At the PET-OMat-S (machine-learned potential) level, perovskite potassium zinc fluoride (Pm-3m) (-2% uniaxial strain along [001]) shows an energy relative to the unstrained cell of 1.771 meV/atom and a uniaxial stress, positive in tension of -2.033 GPa.
According to PET-MAD-S 1.6 (machine-learned potential), zinc silicon nitride (R3m) (-1.6% biaxial strain in the (0001) plane) has a lowest optical phonon at the zone centre (negative if imaginary) of 179.1 cm⁻¹.
At the PBE+D3(BJ) level, platinum disulfide (P-3m1) (-0.5% uniaxial strain along [11-20]) (remark: without LO-TO splitting) shows a top optical phonon of 331 cm⁻¹. When PtS2 (P-3m1) is measured, the highest zone-centre phonon is 343 cm⁻¹ (film, Raman).
According to PBE, Ga4P (P-43m) has a calculated band gap of 0.00 eV.